Calculated properties

crystal	space group	system	theory	result	lab value
niobium pentoxide (Nb2O5)	#59	-	HSE06@PBE	theoretical smallest direct gap 4.888 eV	Nb2O5 (orthorhombic, Pbam): band gap 3.5 eV
CuPt-ordered InP0.5As0.5	-	(10-10)-plane biaxial strain: -1.5%	DFT (r2SCAN)	lattice constant a 4.267 Å; lattice constant c 20.50 Å; density 5.240 g/cm³; mean distance to the nearest neighbour 2.561 Å; shortest distance from As to its first shell of neighbours 2.603 Å; longest distance from As to its first shell of neighbours 2.617 Å	-
corundum-type indium oxide	#167	-	r2SCAN+D3(BJ)	lowest optical phonon at the zone centre (negative if imaginary) 128.9 cm⁻¹; mean electronic relative permittivity 4.444; long-wavelength refractive index (mean over directions) 2.108	In2O3 (Ia-3): electronic permittivity 4.5, refractive index 2.0778 (at 643.8 nm, minimum-deviation prism)
Sr-Tl compound SrTl	#221	(001)-plane biaxial strain: +1.2%	MACE-MPA-0 (machine-learned potential)	volume 35.5 Å³ per atom	unstrained SrTl (Pm-3m): volume 32.92 Å³/atom (diffraction)
rock-salt cadmium sulfide	-	-	PET-OMAD-S (machine-learned potential)	energy relative to the zinc blende structure 87.30 meV/atom	-
Ba-Hf-Ni-Al compound BaHfNi4Al6	#191	(0001)-plane biaxial strain: -2.4%	DFT-PBEsol	lattice constant a 5.145 Å; lattice constant c 8.053 Å; density 6.408 g/cm³; mean distance to the nearest neighbour 2.553 Å; shortest distance from Al to its first shell of neighbours 2.447 Å; longest distance from Al to its first shell of neighbours 2.572 Å	-
anatase-type zirconia	-	-	hybrid DFT (HSE06)	theoretical smallest direct gap 5.856 eV	ZrO2 (monoclinic, P21/c): smallest direct gap 5.3 eV (electron energy loss spectroscopy)
yttrium gallium nitride YGaN2	#166	-	DFT-PBE	formation energy -0.76 eV per atom	-
ordered W0.5Mo0.5Co3	#123	-	SevenNet-0 (machine-learned potential)	bulk modulus 279 GPa	-
SnGeO4	Cmmm	at 2.5 GPa	LDA (VWN)	theoretical band gap 1.05 eV	-
MgSiN2	P3m1	-	DFT-PBEsol	elastic constant C33 324.1 GPa; elastic constant C44 58.00 GPa; Poisson's ratio (Hill average) 0.279; longitudinal speed of sound in a polycrystal 9.351 km/s; transverse speed of sound in a polycrystal 5.181 km/s; elastic Debye temperature 775.7 K	MgSiN2 (Pna21): Poisson's ratio 0.246 (powder), longitudinal speed of sound 10.33 km/s (polycrystal), transverse speed of sound 5.99 km/s (polycrystal), Debye temperature 900 K (polycrystal, from elastic constants)
TaW3Se5Te3	#6	+0.75% strain applied along the [100] axis	PBE+D3(BJ)	energy relative to the unstrained cell 0.590 meV/atom; uniaxial stress, positive in tension 1.153 GPa	-